Computed values

* hexagonal lanthanum copper gallium sulfide (La₃CuGaS₇) (P6₃, No. 173): r2SCAN bulk modulus K 63 GPa
* K2NiF4-type caesium tetrachlorocadmate (I4/mmm, No. 139): a hybrid's calculation of manganese's light (HSE06 ΔSCF on r2SCAN+U's structure, scaled to measurement) Mn²⁺ photoluminescence (PL) energy 2.08 eV
* PbZnF6 (R-3): HSE06 calculated smallest direct band-gap energy Eg,dir 3.92 eV
* Si: silicon with 1 Ge and 1 Sb added, and 3 Si removed, in charge state −1, structure 044b9d: PBEsol energy change from the start -0.70 eV
* cubic Pt-Au compound Pt₂Au (Fd3̄m, No. 227): PBE net spin moment 0.00 Bohr magnetons per atom
* trigonal palladium platinum antimonide (PdPtSb₂) (P3̄m1, No. 164): r2SCAN volume 20.8 A^3/atom
* alpha-PbO (P4/nmm): HSE06+D3 ΔEf -1.05 eV per atom [expt.: formation enthalpy -219 kJ/mol (litharge, 298 K)]
* tetragonal caesium tetrachloropalladate(II) (Cs₂PdCl₄) (P4/mmm, No. 123), hydrogen at an interstitial site: r2SCAN+rVV10, against HSE06's band edges deepest defect level measured from the nearest band edge 1.60 eV, Hi donor level below the CBM 1.60 eV, EA − EV 2.79 eV